- ordered Ge0.5Si0.5O2 (space group #7), (010) surface, slab thickness = 21.2 Å: HSE06@PBE ionization potential 9.39 eV
- Ga3NAs2 (space group #119), (100) surface, slab thickness = 3.8 Å: RPBE ionization potential 4.49 eV
- SrBiO2I (space group #63), (100) surface, slab thickness = 11.7 Å: PBE+D3(BJ) ionization potential 5.98 eV
- MgO, (110) film, about 10 Å thick: HSE06@PBE ionization potential 5.98 eV
- diamond-cubic Ge (space group Fd-3m), (111) surface, 9.9 Å film, hydrogen-capped: DFT (PBEsol) ionization potential 4.47 eV
- rutile (titanium(IV) oxide), (001) surface, slab thickness = 4.4 Å: DFT (PBE) ionization potential 5.43 eV [lab value: ionisation energy = 7.36 eV (single crystal, (001) face, photoelectron spectroscopy)]
- zinc blende aluminium arsenide (space group #216), (110) surface, slab thickness = 4.0 Å: DFT (PBEsol) ionization potential 5.66 eV [lab value: AlAs (F-43m): ionisation energy = 6 eV]
- lanthanum aluminium oxide (LaAlO3) (space group #140), (100) surface, slab thickness = 5.4 Å: PBEsol+D3 ionization potential 5.66 eV
- ordered InP0.5Sb0.5 (space group #160), (11-20) surface, slab thickness = 6.6 Å: DFT (PBE) ionization potential 4.73 eV
- beta-Sn3N4 (space group P63/m), (0001) surface, 6.9 Å film: DFT (PBE) ionization potential 5.80 eV [lab value: Sn3N4 (Fd-3m): ionisation energy = 5.9 eV (film)]
- C2/c clinoferrosilite (iron(II) metasilicate), (001) surface, slab thickness = 9.9 Å: r2SCAN+rVV10 ionization potential 4.94 eV
- MoSeTe (space group #12), 2D sheet, 1 ML: PBE+D3(BJ) ionization potential 4.98 eV
- Sb2Se3 (space group Pnma), sheet, 1 layer: RPBE+D3 ionization potential 4.87 eV [lab value: Sb2Se3 (orthorhombic, Pbnm setting, Pnma): ionisation energy = 5.13 eV ((100) face, XPS valence band edge and secondary electron cut-off)]
- 3R-moly disulfide (space group #160), 2D sheet, 3 layers thick: HSE06@PBE (remark: doubtful) ionization potential 5.49 eV [lab value: MoS2 (2H monolayer, P63/mmc): ionisation energy = 6.02 eV (monolayer, UPS)]
- Bi2Sb2SeTe5 (space group #12), 2D sheet, 1 ML: r2SCAN+rVV10 ionization potential 5.32 eV
- SnZnS2 (space group #160), 2D sheet, 2 layers thick: rev-vdW-DF2 (remark: doubtful) ionization potential 5.65 eV